{"compound": "Si (110)", "system": "H-capped slab of thickness 11.6 Å", "lab value": "bulk Si (diamond structure, Fd-3m): smallest direct gap 3.35 eV (at Gamma point)", "method": "HSE06@PBE", "calculated smallest direct gap [eV]": 1.618}
{"compound": "RuOCl2", "space_group": "Immm", "system": "sheet, 1 layer", "method": "DFT (LDA)", "remark": "doubtful", "cleavage energy [J/m²]": 0.22}
{"compound": "monoclinic Ga6P3Sb2As (100)", "space_group": "C2", "system": "film thickness 12.3 Å", "method": "DFT (r2SCAN)", "surface energy [J/m²]": 0.62}
{"compound": "epsilon-Lu2S3", "method": "DFT (PBE)", "remark": "doubtful: it includes the strain energy of another functional's geometry", "formation energy [eV per atom]": -2.00}
{"compound": "NbNiSi", "space_group": "F-43m", "system": "(110) surface, 3.9 Å film", "method": "DFT (LDA)", "surface energy [J/m²]": 2.37}
{"compound": "B1 LiCl", "lab value": "volume 17.00 Å³/atom (diffraction)", "method": "PBE+D3(BJ)", "volume [Å³ per atom]": 16.2}
{"compound": "pyrophanite (MnTiO3)", "system": "substitutional In impurity at the Ti site (InTi), 1 of 8 replaced", "method": "DFT (PBEsol)", "calculated widest gap near the Fermi level [eV]": 0.790, "calculated gap between filled and empty levels [eV]": 0.000}
{"compound": "cubic SrTiO3", "space_group": "Pm-3m", "system": "substitutional Ag impurity at the Sr site (AgSr), 1 of 8 replaced", "method": "vdW-DF-cx", "remark": "doubtful: it includes the strain energy of another functional's geometry", "substitution energy [eV]": 8.08}
{"compound": "orthorhombic Cs4Cl3Br", "space_group": "Pmmm", "system": "substitutional I impurity at the Br site (IBr), 1 of 4 replaced", "method": "PBE+D3", "calculated widest gap near the Fermi level [eV]": 4.505, "calculated gap between filled and empty levels [eV]": 4.505}
{"compound": "thortveitite-type In2Si2O7 (110)", "system": "film thickness 15.6 Å", "method": "PBE+D3(BJ)", "ionization energy [eV]": 7.39}
{"compound": "tetragonal CaAgNiP2 (calcium silver nickel phosphide)", "space_group": "I-4m2", "system": "(100) facet, film thickness 6.1 Å", "method": "DFT (PBEsol)", "density of states within about 0.2 eV of the Fermi level [states/eV per atom]": 0.417}
{"compound": "trigonal SnSi4C5", "space_group": "P3m1", "system": "substitutional P impurity at the C site (PC) (site 3 of 5), 1 of 20 replaced", "method": "DFT (PBEsol)", "lattice constant a [Å]": 3.207, "lattice constant c [Å]": 13.15, "mean distance from the doped site to its 4 nearest neighbours [Å]": 2.191, "change in volume per atom [%]": 2.846}